Computed values

| Crystal | Symmetry | Case | Method | Remark | Result | experimental value |
|---|---|---|---|---|---|---|
| intermetallic TiHfAu | P3̄m1 | - | r2SCAN | - | density of states within about 0.2 eV of the Fermi level 1.012 states/eV per atom; Drude plasma energy (mean over directions) 3.385 eV; Drude plasma energy (in the basal plane) 3.455 eV; Drude plasma energy (along c) 3.240 eV; resistivity times mean free path, ρλ (mean over directions) 13.02 10⁻¹⁶ Ω m²; resistivity times mean free path, ρλ (in the basal plane) 12.62 10⁻¹⁶ Ω m² | - |
| HfZrGe2O8 | Cm | - | HSE03 | without LO-TO splitting | highest zone-center phonon 803 cm⁻¹ | - |
| BaRhCu2 | R-3m | - | MACE-MPA-0 (machine-learned potential) | - | bulk modulus 58 GPa | - |
| magnesium strontium sulfide Mg₂SrS₃ | P3̄m1 | - | PET-OMAD-S (machine-learned potential) | - | volume 20.2 Å³ per atom | - |
| ZnPbSeTe | R3m | - | PBEsol | - | volume 32.5 Å³ per atom | - |
| barium platinum hydride BaPtH₄ | Immm | - | OFR2 | - | volume 13.6 Å³ per atom | - |
| Zn2Sc3InO8 | R-3m | - | LDA | - | electron effective mass 0.34 electron masses | - |
| sodium platinum iodide Na₂PtI₆ | R3̄ | [112̄0] axis strained uniaxially by -3% | PET-OMat-S+D3(BJ) (machine-learned potential) | - | energy relative to the unstrained cell 2.022 meV/atom; uniaxial stress, positive in tension -0.627 GPa | - |
| Rb₄HI₃ | Pm3̄m | - | LDA | - | hole mass (harmonic mean over directions) 4.239 m_e; shear modulus (Hill average) 6.56 GPa; Young's modulus (Hill average) 17.09 GPa; highest zone-centre vibration of the computed cell 191.1 cm⁻¹; Poisson's ratio (Hill average) 0.303; longitudinal speed of sound in a polycrystal 2.562 km/s | - |
| Ni₂Gd₂Si₅Ge | Amm2 | - | r2SCAN | - | lowest optical phonon at the zone centre (negative if imaginary) 81.01 cm⁻¹ | - |
| La3FeBi | R3m | +1% biaxial strain in the (0001) plane | PBEsol | - | volume 28.4 Å³ per atom | - |
| intermetallic Ti₂Ru | I4/mmm | - | r2SCAN+rVV10 | - | volume 15.1 Å³ per atom | - |
| intermetallic Sc₃NiCu₂ | Cmmm | (001) biaxial strain, ε∥ = +3%, ε⊥ = 0 | vdW-DF3-opt2 | - | density of states within about 0.2 eV of the Fermi level 0.750 states/eV per atom | - |
| BiAsO4 | I41/a | -1.5% biaxial strain in the (110) plane | r2SCAN | - | energy relative to the unstrained cell 3.512 meV/atom; mean in-plane stress, positive in tension -3.017 GPa | - |
| NiAu2CuSn2 | Immm | - | r2SCAN | - | lattice constant a 3.951 Å; lattice constant b 4.202 Å; lattice constant c 12.73 Å; density 11.84 g/cm³; mean distance to the nearest neighbour 2.673 Å; shortest distance from Ni to its first shell of neighbours 2.717 Å | - |
| KHF₂ | R3̄m | - | PET-MAD-S 1.6 (machine-learned potential) | - | volume 16.9 Å³ per atom | KHF2 (I4/mcm): volume 13.68 Å³/atom (diffraction) |
| Ta2Si | P-3m1 | - | MS-PBEl | - | density of states within about 0.4 eV of the Fermi level 0.443 states/eV per atom | - |
| Ag₂NaKC₄N₄ | P2/m | P = 2 GPa | HSE06 | - | computed smallest direct gap 4.317 eV | - |
| La2Ag3AuSi4 | C222 | - | BEEF-vdW | - | density of states within about 0.2 eV of the Fermi level 0.270 states/eV per atom | - |
| GaAlAsSb | Pmm2 | -1.6% biaxial strain in the (001) plane | LDA | - | energy relative to the unstrained cell 4.288 meV/atom; mean in-plane stress, positive in tension -1.690 GPa | - |
| TiAu2Cu | P4/mmm | - | mBEEF | - | density of states within about 0.2 eV of the Fermi level 0.470 states/eV per atom; mean Fermi velocity 5.447 10⁵ m/s; spin polarisation near the Fermi level 22.00 %; largest spin moment on one atom 0.692 μB | - |
| Sr₂Ca₂SbBiO | I4mm | [001] axis strained uniaxially by +2% | PBEsol | doubtful: two programs disagree under PBEsol | static dielectric constant 23.0 | - |
| Rb6OPo2 | P-3m1 | - | PET-MAD-S 1.6 (machine-learned potential) | - | shear modulus (Hill average) 4.36 GPa; Young's modulus (Hill average) 11.82 GPa; elastic constant C11 29.76 GPa; elastic constant C12 5.93 GPa; elastic constant C13 7.50 GPa; elastic constant C33 21.59 GPa | - |
| lead iron niobium oxide Pb₃FeNb₂O₉ | P3̄m1 | lattice fixed to that of Ba₃FeNb₂O₉ | vdW-DF | - | magnetic moment 0.27 μB per atom | - |